{"formula": "Sr-Ir-In compound SrIr2In2", "sg": "P4/nmm, no. 129", "case": "(100) face, film thickness 9.0 Å", "xc": "HSEsol", "remark": "doubtful: it includes the strain energy of another functional's geometry", "γ_surf [J/m2]": 1.07}
{"formula": "Y3Sc2InN6 (yttrium scandium indium nitride)", "sg": "C2/m, no. 12", "case": "(100) face, film thickness 15.0 Å", "xc": "LDA", "remark": "doubtful: it includes the strain energy of another functional's geometry", "γ_surf [J/m2]": 2.67}
{"formula": "Mg2Zn3S4Te", "sg": "R3m", "case": "(11-20) surface, 3.9 Å film", "xc": "r²SCAN", "γ_surf [J/m2]": 0.28}
{"formula": "PtGaSi", "sg": "P4/nmm", "case": "neutral Pt-on-Si antisite, 24-atom cell, from the pure elements", "xc": "r²SCAN+rVV10+SOC", "E_f [eV]": 1.19}
{"formula": "Ga2AlP3 (gallium aluminum phosphide)", "sg": "Cm, no. 8", "case": "V_{Ga}[0] defect (site 4 of 4), 36-atom supercell", "xc": "r²SCAN+D3(BJ)", "remark": "doubtful: the moment doesn't fit the electron count, so bands are partly filled on this k-mesh", "cell spin magnetic moment [μ_B]": 2.816, "maximum spin magnetic moment on a single atom [μ_B]": 0.294}
{"formula": "Sc2Ni6B (scandium nickel boride)", "sg": "Fm-3m, no. 225", "case": "Ga_{B} defect, 1/4 substitution", "xc": "HSE", "ΔE_sub [eV]": 1.36}
{"formula": "LaYTiO5 (lanthanum yttrium titanium oxide)", "sg": "P1, no. 1", "case": "Ti_{La}[0] defect, 32-atom supercell", "xc": "r²SCAN+rVV10", "calculated largest gap near E_F [eV]": 3.378, "calculated HOMO-LUMO gap [eV]": 0.247}
{"formula": "ZrCoCu4", "sg": "F-43m", "xc": "r²SCAN", "density of states N(E) averaged over approximately E_F ± 0.4 eV [states/eV per atom]": 0.582, "spin polarisation near the Fermi level [%]": -21.28, "maximum spin magnetic moment on a single atom [μ_B]": 1.781}
{"formula": "Pt-Ag compound Pt2Ag", "sg": "P21/m, no. 11", "case": "(001) face, film thickness 8.3 Å", "xc": "HSE", "remark": "doubtful: it includes the strain energy of another functional's geometry", "γ_surf [J/m2]": 1.37}
{"formula": "stannite Cu2HgGeS4", "case": "Pt_{Cu} defect, 1/8 substitution", "xc": "r²SCAN+rVV10", "ΔE_sub [eV]": 1.82}
{"formula": "Ba-Au-Sn compound BaAuSn", "sg": "P-6m2, no. 187", "case": "(11-20) face, film thickness 7.3 Å", "xc": "HSE", "work function [eV]": 3.44}
{"formula": "InTe", "sg": "C2/m", "xc": "vdW-DF2", "bulk modulus K [GPa]": 16, "experiment": "InTe (I4/mcm): bulk modulus 28.7 GPa (high-pressure diffraction)"}
{"formula": "breyite (CaSiO3)", "sg": "P-1, no. 2", "case": "Hf_{Ca} defect (site 2 of 3), 1/6 substitution", "xc": "r²SCAN", "cell spin magnetic moment [μ_B]": 1.999}
{"formula": "Al4Sb3P", "sg": "P-43m, no. 215", "xc": "GGA-PBEsol", "G_Hill [GPa]": 31.85, "Young's modulus (Voigt–Reuss–Hill average) [GPa]": 81.21, "highest zone-center phonon frequency of the computed cell [cm^-1]": 362.9, "mixing enthalpy with respect to F-43m AlP and F-43m AlSb [meV atom⁻¹]": 47.25, "ν_H": 0.275, "empirically estimated Vickers hardness [GPa]": 4.809}
{"formula": "BaTa2O6 (barium tantalum oxide)", "sg": "P-31m, no. 162", "case": "(10-11) face, film thickness 10.7 Å", "xc": "MACE-MPA-0+D3(BJ) (machine-learned potential)", "γ_surf [J/m2]": 0.80}
{"formula": "TiMnPtAl", "sg": "F-43m", "case": "(110) surface, 4.2 Å film", "xc": "HSE", "remark": "doubtful", "work function [eV]": 4.41}
{"formula": "SrCO3", "sg": "P21/m, no. 11", "xc": "r²SCAN", "volume [A^3/atom]": 13.4, "experiment": "SrCO3 (Pnma): volume 12.84 Å³/atom (diffraction)"}
{"formula": "MgCdHgS3 (magnesium cadmium mercury sulfide)", "case": "(010) film, film thickness ca. 8 Å, Miller indices {100} in the underlying tetragonal lattice, Se substitution at the outermost S positions", "xc": "WC", "electron affinity χ [eV]": 4.03}
{"formula": "Cd5HgS3Se3", "sg": "P3m1, no. 156", "case": "Ga_{Hg} defect, 1/4 substitution", "xc": "r²SCAN", "lattice parameter along the a axis [Å]": 4.254, "c [Å]": 20.76, "⟨d⟩ from the doped site to its 4 NNs [Å]": 2.461, "relative change in volume per atom [%]": -0.304}
{"formula": "Y-Ir-Zn compound Y5IrZn4", "sg": "P4/mmm, no. 123", "xc": "r²SCAN", "formation energy [eV per atom]": -0.51}
{"formula": "Ni3C (nickel carbide)", "sg": "R-3c, no. 167", "case": "Re_{Ni} defect, 1/24 substitution", "xc": "LDA", "density of states N(E) averaged over approximately E_F ± 0.4 eV [states/eV per atom]": 0.622}
{"formula": "MgNiO3 (magnesium nickel oxide)", "sg": "R-3, no. 148", "xc": "PET-OMAD-S (machine-learned potential)", "elastic stiffness c44 [GPa]": 92.99, "ν_H": 0.280, "longitudinal sound velocity v_l (polycrystalline) [km/s]": 7.917, "transverse sound velocity v_t of the polycrystalline aggregate [km/s]": 4.379, "Debye temperature from elastic wave velocities [K]": 690.1}
{"formula": "LaRu2SiAs", "sg": "I4mm, no. 107", "case": "(100) face, film thickness 6.3 Å", "xc": "r²SCAN+SOC", "density of states N(E) averaged over approximately E_F ± 0.2 eV [states/eV per atom]": 0.743}
{"formula": "Fe3Pt2Pd", "sg": "P2/m", "xc": "PET-OMat-S (machine-learned potential)", "volume [A^3/atom]": 13.0}
{"formula": "Mg3Cd4Se2Te5", "sg": "P1, no. 1", "case": "Hg_{Cd} defect (site 1 of 4), 1/8 substitution", "xc": "HSE", "remark": "doubtful: it includes the strain energy of another functional's geometry", "ΔE_sub [eV]": 0.65}
{"formula": "Ir8Rh4Co4Al15Ga", "sg": "R3m, no. 160", "xc": "HSE", "density of states N(E) averaged over approximately E_F ± 0.4 eV [states/eV per atom]": 0.264}
{"formula": "Y6Bi3TeSe2", "sg": "C2/m, no. 12", "case": "(010) face, film thickness 12.8 Å", "xc": "GGA-PBEsol", "calculated band gap [eV]": 0.00}
{"formula": "Ti-Au-Zn compound TiAu3Zn2", "sg": "P4/mmm, no. 123", "case": "(110) face, film thickness 4.3 Å", "xc": "GGA-PBEsol", "γ_surf [J/m2]": 1.22}
{"formula": "WMoSSe3", "sg": "R3m, no. 160", "xc": "r²SCAN+D3(BJ)", "lattice parameter along the a axis [Å]": 3.268, "c [Å]": 38.52}
{"formula": "Rb2LiAlH6 (rubidium lithium aluminum hydride)", "sg": "Fm-3m, no. 225", "case": "(110) face, film thickness 11.3 Å", "xc": "HSE", "γ_surf [J/m2]": 0.33}
{"formula": "LiInSe2", "sg": "R-3m", "case": "(11-20) surface, 11.7 Å film", "xc": "HISS", "ionization energy [eV]": 6.29}
{"formula": "SrCaTi2O6 (strontium calcium titanium oxide)", "sg": "I-42m, no. 121", "case": "(100) face, film thickness 5.4 Å", "xc": "r²SCAN", "mean NN distance [Å]": 1.955, "film thickness (nucleus to nucleus) [Å]": 4.573, "shortest interatomic distance [Å]": 1.773}